HISS run on LiScBaSSe2 in Cmcm, +1% biaxial strain in the (100) plane finished: calculated band gap = 2.51 eV
MS0 run on Zn4NiPtLa2 in Amm2 finished: calculated band gap = 0.00 eV
r²SCAN+rVV10 run on RuNb2N in P-6m2 finished: mean atomic volume = 13.4 A^3/atom
HSE12 run on IrMo3 in Pm-3n, +2% uniaxial strain along [111], other dimensions held finished: lowest zone-center optical phonon frequency (negative if imaginary) = 58.26 cm^-1
DFT (PBEsol) run on AlZr2SiGe in Imm2 finished: formation energy from the elements = -0.77 eV per atom
DFT (PBEsol) run on PtGaGe in F-43m finished: single-crystal elastic constant C44 = 29.72 GPa, ħω_p (directional average) = 6.739 eV, direction-averaged resistivity scaling figure of merit (ρ_0λ) = 10.89 10⁻¹⁶ Ω m², polycrystalline Poisson's ratio ν (Hill average) = 0.410, speed of sound (longitudinal, polycrystalline) = 3.937 km/s, v_t (polycrystal) = 1.538 km/s
B1WC run on YOF in F-43m, on the lattice of LaOF finished: calculated band gap = 6.24 eV; vs experiment: unstrained YOF (R-3m): band gap = 7.2 eV (powder)
SCAN+rVV10 run on ilmenite TiNiO3, +4.5% uniaxial strain along [1-100] (remark: not the ground state) finished: magnetization M = 0.40 μB/atom; vs experiment: unstrained TiNiO3 (R-3): saturation moment per atom = 0.446 μB (in a saturating field, 1.5 K, pulsed-field magnetisation)